DFT results

DFT (PBE) predicts that Y2C electride (11-20) (7.2 Å thin film) has a work function of 2.78 eV. Measurements on Y2C (R-3m) find a work function of 2.9 eV (polycrystal, photoelectron spectroscopy).
WC predicts that LiSbTi2O6 (R3, No. 146) (remark: doubtful: it includes the strain energy of another functional's geometry) has an energy of formation of -2.48 eV/atom.
DFT (PBE) predicts that KSbO3 (11-20) (R-3, No. 148) (8.1 Å thin film) has an ionization energy of 6.07 eV.
rev-vdW-DF2 gives an ultrathin sheet of Sn2Ge2S4Te3Se (remark: doubtful: it includes the strain energy of another functional's geometry) an energy of mixing from SnGeS2Se2 and SnGeS2Te2 as such sheets of 16.63 meV/atom.
PBEsol+D3(BJ) gives In3AsSb2 (11-20) (P-3m1, No. 164) (4.1 Å thin film) (remark: doubtful) a density of states within about 0.2 eV of the Fermi level of 0.092 states/eV per atom.
DFT (PBEsol) predicts that CdZn5S6 (P3m1) has a lattice constant a of 3.832 Å and a lattice constant c of 18.96 Å.
DFT (r2SCAN) predicts that Hf2TiNb2C2N3 (Imm2, No. 44) has a mean distance from Hf to its 6 nearest neighbours of 2.238 Å.
r2SCAN+D3(BJ) predicts that an ultrathin sheet of Zn2PI (R3m, No. 160) (3-layer stack) (remark: doubtful) has an electron affinity of 2.63 eV.
LAK gives Pb_Ga× in GaPb3 (P63/mmc, No. 194) (24 atoms per supercell) a density of states within about 0.4 eV of the Fermi level of 0.536 states/eV per atom.
DFT (PBEsol) gives WTi3C4 (11-20) (R-3m, No. 166) (7.7 Å thin film) a work function of 3.81 eV.
rev-vdW-DF2 predicts that an ultrathin sheet of Cr2MoS6 (C2/m, No. 12) (2-layer stack) has a work function of 5.84 eV.
MACE-MPA-0 (machine-learned potential) predicts that Ta3CoW2Mo3 (R3, No. 146) has a volume of 16.1 Å³/atom.
DFT (PBEsol) gives N_i× in HfVN2 (P3m1, No. 156) (in-plane strain: +2.4% biaxial, plane: (0001), cell size: 36 atoms, μi = μi(pure element)) a defect formation energy of 2.41 eV.
DFT (PBE) predicts that Hg_Al in CsAlO2 (I41/amd, No. 141) (1-in-8 doping, with -1% equibiaxial strain parallel to (001)) (remark: doubtful: it includes the strain energy of another functional's geometry) has a substitution energy of 9.32 eV.
hybrid DFT (HSE06) gives an ultrathin sheet of Sb2Te3 (R-3m, No. 166) (2-layer stack) an electron affinity of 4.23 eV.
DFT (PBE) gives alpha-quartz GeO2 (P3221, No. 154) a volume of 14.2 Å³/atom. In experiments on GeO2 (P3221), the volume is 13.53 Å³/atom (diffraction).